First-principles data

At the PBEsol level, the (110) CsCl-type BeCo surface (thickness t = 3.6 Å) shows a total magnetic moment per atom of 0.50 μB/atom. According to PBEsol, the (010) ordered Sn0.5Si0.5O2 surface [Cmmm, #65] (thickness t = 12.9 Å) has a surface energy γ of 1.24 J m-2. According to PBEsol, MgCrO4 [Cmcm] has a lattice parameter a of 5.474 Å, a unit-cell edge length b of 8.330 Å, a lattice constant c of 6.361 Å, a density of 3.212 g/cm3, a mean nearest-neighbour distance of 1.713 Å and an average distance from Cr to its 4 nearest neighbors of 1.648 Å. When MgCrO4 (Cmcm) is measured, a = 5.497, b = 8.368, c = 6.147 Å (diffraction, on the paper's own axes). At the HSE06 level, I substituting for S in HfSSe [P-3m1] (1 in 8) (remark: doubtful) shows a M_tot per cell of 0.499 μ_B and a highest spin moment of any atom of 0.063 μ_B. According to PBE, the (11-20) InGa2PSb2 surface [P3m1, #156] (thickness t = 6.5 Å) has an ionisation energy of 4.91 eV. At the rVV10 level, GeSb2Se2Te2 [R3m, #160] (remark: doubtful) shows an electron effective mass m* of 0.13 m_e. At the PBE+rVV10L level, a (110) film of PtAl (about 13 Å thick, with Mn for the outermost Al) shows an electronic DOS in a window of about ±0.2 eV centered on the Fermi energy of 0.488 states/eV per atom, a spin polarization near EF of -5.40 % and a highest spin moment of any atom of 3.936 μ_B. According to SCAN, InGa2Al3PN5 [Cm, #8] has a V/N of 13.0 Å3/atom. According to HSE06, GeSiN2O [Cm, #8] has a calculated largest Eg near the Fermi energy of 5.073 eV and a calculated energy separation between the highest filled and lowest empty states of 5.073 eV. At the PET-OMAD-S (machine-learned potential) level, neutral hydrogen at an interstitial site (H_i) in LaCu2Ge2 [I4/mmm, #139] (relative to the pure elements, supercell of 25 atoms) shows a defect formation energy of 0.30 eV. At the PBE+D3(BJ) level, the (11-20) ordered InP0.5As0.5 surface [R3m, #160] (thickness t = 4.3 Å) shows a surface energy γ of 0.63 J m-2. At the optB86b-vdW level, a niobium-on-titanium substitution (Nb_Ti) in Ti6Ir7Al16 [Fm-3m, #225] (substitution level 1/6) shows an electronic DOS in a window of about ±0.4 eV centered on the Fermi energy of 0.395 states/eV per atom. At the PBEsol level, the (010) Ge3SSeTe surface [Cm, #8] (thickness t = 8.0 Å) shows an ionisation energy of 4.99 eV. According to MACE-MPA-0+D3(BJ) (machine-learned potential), a neutral oxygen vacancy (V_O) in thorite (ThSiO4) (relative to the pure elements, supercell of 36 atoms) has a defect formation energy of 5.90 eV. According to PBEsol, α-LiH2N [I-4] has a lattice parameter a of 4.905 Å and a lattice constant c of 10.24 Å. When it is measured, a = 5.037, c = 10.28 Å (diffraction). At the LDA level, the (11-20) surface of CdHgZnS3 [P3m1] (4.1 Å film) shows a CBM depth below vacuum of 4.20 eV.